First-principles data

Compound; Space group; Case; Theory; Remark; Result; experiment
YLuH₂O₂S₂; Pm, monoclinic; -; LAK; -; hole mass (harmonic mean over directions) 1.046 m_e; -
LaZrNO₂; Imma, orthorhombic; -; MACE-MPA-0+D3(BJ) (machine-learned potential); -; energy relative to the Pmma structure -115.1 meV/atom; -
KLaFeCl6; P312; on the lattice of KYFeCl6; GGA-PBEsol; -; magnetic moment 0.44 μB per atom; -
Nb2GaC MAX phase; P63/mmc; +2.4% uniaxial strain along [11-20]; PET-OMat-S (machine-learned potential); -; volume 14.9 Å³ per atom; -
Pt5CuSi; P4/mmm; on the lattice of Pt5AgSi; HISS+SOC; -; theoretical band gap 0.00 eV; -
C8H6Cl2N2; Pca21; -; r2SCAN+rVV10; -; theoretical smallest direct gap 3.396 eV; optical gap = 3.8 eV (single crystal, along b, 294 K, polarized transmittance)
Au₄Ga₃Bi₃; P3m1, trigonal; -; WC; doubtful: it includes the strain energy of another functional's geometry; formation energy -0.13 eV per atom; -
ZnTaNi2; P4/mmm; -; r²SCAN; -; elastic Debye temperature 355.1 K; -
K2TiPoO6; Fm-3m; -; r²SCAN; -; "Poisson's ratio (Hill average) 0.215; longitudinal speed of sound in a polycrystal 7.226 km/s; transverse speed of sound in a polycrystal 4.354 km/s; elastic Debye temperature 611.4 K"; -
CdSnTe₂; P4/mmm, tetragonal; -; SevenNet-l3i5 (machine-learned potential); -; volume 30.7 Å³ per atom; -
BiNiO₃ (bismuth nickel oxide); Imma, orthorhombic; -; r²SCAN; -; magnetic moment 0.20 μB per atom; -
B₄Al₃NAs₆; R3m, rhombohedral; -; PET-OMat-S (machine-learned potential); -; lowest optical phonon at the zone centre (negative if imaginary) -287.9 cm⁻¹; -
Ba₂YNbO₆ (barium yttrium niobate); Fm-3m, cubic; ε_biax = +2.4% in the (001) plane; PET-OMAD-S (machine-learned potential); -; lowest optical phonon at the zone centre (negative if imaginary) -90.54 cm⁻¹; -
Co₃Cu₈; C2/m, monoclinic; -; SevenNet-l3i5 (machine-learned potential); -; volume 11.6 Å³ per atom; -
AuGaCl4; I-4; -; r²SCAN; without LO-TO splitting; highest zone-center phonon 359 cm⁻¹; -
Nb₈Fe; Fmmm, orthorhombic; pressure: 2 GPa; r²SCAN; -; "longest distance from Fe to its first shell of neighbours 2.759 Å; change in volume -1.074 %"; -